Simulation summary

| crystal | symmetry | case | experimental value | theory | remark | result |
|---|---|---|---|---|---|---|
| Cd5S4Te | P3m1 | - | - | TM | doubtful: it includes the strain energy of another functional's geometry | E_f -0.5 eV per atom |
| Lu2O7ScTa | Cmcm | - | - | SevenNet-l3i5 (machine-learned potential) | - | E_f -3.3 eV per atom |
| Cd2Cs2SSe2 | C2/m | +1% biaxial strain in the (100) plane | - | r²SCAN | - | mean atomic volume 34 Å^3/atom |
| FePd3 | P4/mmm | - | - | PBEsol+DMFT | - | maximum PM-phase persistent d-shell moment 2.972 μB; maximum short-time (τ = 0) d-shell moment 3.082 μB |
| CuTi4 | I4/m | - | - | PBEsol | - | lowest zone-centre optic mode frequency (negative when imaginary) 95.79 1/cm |
| Zn6SeTe5 | P-4m2 | - | - | r²SCAN | - | hole effective mass m_h* harmonically averaged over directions 0.254 m₀ |
| Zr3PtRh2Zn3 | P-62m | - | - | LDA | - | E_f -0.7 eV per atom |
| C6Si5Ta | P3m1 | - | - | PET-OMat-S (machine-learned potential) | doubtful: the cell is unstable against strain in DFT | C44 85.26 GPa; isotropic Poisson ratio (VRH) 0.236; longitudinal acoustic velocity (polycrystalline average) 8.751 km/s; transverse wave speed c_T in a polycrystalline solid 5.145 km/s; elastic Debye temperature θ_D 760.7 K |
| Co4Ga6NiPt | I4/mmm | - | - | SevenNet-0 (machine-learned potential) | doubtful: it relaxed to a cell whose proportions differ from the given one's by over 8% | B_0 160 GPa |
| V4GeSn3 | Amm2 | - | - | rev-vdW-DF2 | doubtful: it includes the strain energy of another functional's geometry | E_f 0.4 eV per atom |
| CaLaPTe | R3m | - | - | PET-OMAD-S (machine-learned potential) | - | mean atomic volume 29 Å^3/atom |
| Te2Zr | R-3m | - | - | SCAN+rVV10 | - | density of electronic states g(E) within roughly 0.2 eV on either side of the Fermi level 0.239 states/eV per atom |
| 2H-MoTe2 | P63/mmc | +1% uniaxial strain along [0001] | unstrained MoTe2 (2H, P63/mmc): band gap = 1.0 eV (indirect, bulk) | HSE06 | - | calculated band gap 1.2 eV |
| Hg8S6SeTe | R3m | - | - | PBEsol | - | B_0 56 GPa |
| Au2Cu3In | P-62m | - | - | HSE06 | - | density of electronic states g(E) within roughly 0.2 eV on either side of the Fermi level 0.275 states/eV per atom |
| AsF6K2Tl | R3 | - | - | PBEsol | doubtful: the cell is unstable against strain in DFT | C11 34.74 GPa; C12 40.04 GPa; C13 14.97 GPa; C33 18.76 GPa; C44 7.52 GPa |
| Cr3Si-type PtTi3 | - | at 3 GPa | PtTi3 (Pm-3n) at ambient pressure: volume = 15.91 Å³/atom (diffraction) | HSE06 | - | mean atomic volume 15 Å^3/atom |
| MgAl2O4 | Cmcm | - | - | r2SCAN+D3(BJ)-ATM | - | calculated band gap 6.2 eV |
| Sb2Se2Te | R-3m | -3% uniaxial strain along [11-20] | - | vdW-DF3-opt1 | - | lowest zone-centre optic mode frequency (negative when imaginary) 55.54 1/cm |
| Cu5ZnSe | P4/mmm | - | - | HSE06 | - | calculated band gap 0.0 eV |
| Al2InN4Sc | P2/m | - | - | MVS | doubtful | hole effective mass m_h* harmonically averaged over directions 0.584 m₀ |
| La3MgY2 | P4/mmm | +0.75% uniaxial strain along [110] | - | PBEsol | - | lattice parameter along the a axis 3.665 Å; lattice constant c 14.29 Å; ρ 5.355 g/cm3; mean nearest-neighbor separation 3.476 Å; shortest Mg–neighbor distance in the first coordination shell 3.398 Å; d_max from Mg to its first coordination shell 3.665 Å |
| In2AsN | P4/mmm | - | - | LAK | - | mean atomic volume 19 Å^3/atom |
| BaBr2Cl2Sr | P4mm | - | - | PBEsol | - | highest phonon frequency at q = 0 for the cell used in the calculation 179.4 1/cm; mixing energy relative to SrClBr and BaClBr in the P4/nmm structure 6.245 meV/atom |